Simulation summary

crystal	symmetry	case	observed	theory	remark	result
hexagonal Au₂Sn	P6₃/mmc, no. 194	using the Au₂Ag cell parameters	-	GGA-PBE	-	average DOS within approximately ±0.2 eV of the Fermi level 0.300 states/eV per atom
ZrNb3Si4	Pm	-	-	LDA	-	average DOS within approximately ±0.2 eV of the Fermi level 0.567 states/eV per atom
Pd2Si	P63/mmc	on the lattice of Ni2Si	-	GGA-PBEsol	-	average DOS within approximately ±0.2 eV of the Fermi level 0.323 states/eV per atom
GeSi3C	R3m	+3.6% biaxial strain in the (0001) plane	-	LDA	-	average DOS within approximately ±0.2 eV of the Fermi level 0.070 states/eV per atom
rhombohedral Ti₄NbN₅	R3̄m, no. 166	-	-	GGA-PBEsol	-	average DOS within approximately ±0.2 eV of the Fermi level 0.431 states/eV per atom
tetragonal TiCoCuAl	P4mm, no. 99	-	-	GGA-PBE	-	average DOS within approximately ±0.2 eV of the Fermi level 0.733 states/eV per atom; mean carrier speed at the Fermi energy 2.810 10⁵ m/s; ħω_p (directional average) 4.055 eV; Drude plasma frequency for light polarized in the basal plane 4.314 eV; free-carrier plasma energy in the c direction 3.478 eV; ⟨ρλ⟩ (orientational average) 11.42 10⁻¹⁶ Ω m²
tetragonal CoNiAl₂	P4/mmm, no. 123	under biaxial strain of +1.2% in the (100) plane	-	GGA-PBE	-	average DOS within approximately ±0.2 eV of the Fermi level 0.547 states/eV per atom; mean carrier speed at the Fermi energy 3.911 10⁵ m/s
tetragonal ZrCuSi₂	P4/nmm, no. 129	under biaxial strain of -1% in the (001) plane	-	GGA-PBEsol	-	average DOS within approximately ±0.2 eV of the Fermi level 0.381 states/eV per atom; strain energy Es 2.390 meV atom⁻¹; half-trace of the in-plane stress tensor (compression negative) -2.641 GPa
Ni3Si	Pm-3m	-1% biaxial strain in the (001) plane	-	WC	doubtful	average DOS within approximately ±0.2 eV of the Fermi level 0.446 states/eV per atom
cubic Nb₃As	Pm3̄n, no. 223	under +3.38% shear between [001] and [110]	-	LDA	doubtful	average DOS within approximately ±0.2 eV of the Fermi level 0.463 states/eV per atom
rhombohedral Cd₂BiCl	R3m, no. 160	-	-	PBE+D3(BJ)	-	average DOS within approximately ±0.2 eV of the Fermi level 0.203 states/eV per atom; mean carrier speed at the Fermi energy 3.890 10⁵ m/s
FeRuCo3Ni3	P-4m2	+1% uniaxial strain along [100]	-	GGA-PBE	-	average DOS within approximately ±0.2 eV of the Fermi level 1.166 states/eV per atom; spin polarisation of the electronic states near the Fermi level -17.88 %; maximum atom-resolved spin moment 2.745 μ_B; strain energy Es 0.471 meV atom⁻¹; uniaxial stress σ (positive in tension) 1.502 GPa
hexagonal MoReS₄	P6̄m2, no. 187	-	-	LDA	-	average DOS within approximately ±0.2 eV of the Fermi level 0.574 states/eV per atom; maximum atom-resolved spin moment 0.001 μ_B
rock-salt HfN	Fm-3m	-	shear modulus 174 GPa (rock salt), Young's modulus 420 GPa (ceramic, 298 K, 5% porosity), C11 679 GPa (rock salt), C12 119 GPa (295 K, neutron scattering)	GGA-PBE	-	average DOS within approximately ±0.2 eV of the Fermi level 0.310 states/eV per atom; mean carrier speed at the Fermi energy 10.70 10⁵ m/s; G_VRH 159.2 GPa; E_VRH 399.7 GPa; c11 593.0 GPa; c12 111.1 GPa
HfMo3N4	P-3m1	-4.5% biaxial strain in the (0001) plane	-	r²SCAN	-	average DOS within approximately ±0.2 eV of the Fermi level 0.329 states/eV per atom; strain energy Es 88.12 meV atom⁻¹; half-trace of the in-plane stress tensor (compression negative) -33.06 GPa
rhombohedral Hf₂CP	R3̄m, no. 166	-	-	r²SCAN	-	average DOS within approximately ±0.2 eV of the Fermi level 0.270 states/eV per atom; mean carrier speed at the Fermi energy 7.531 10⁵ m/s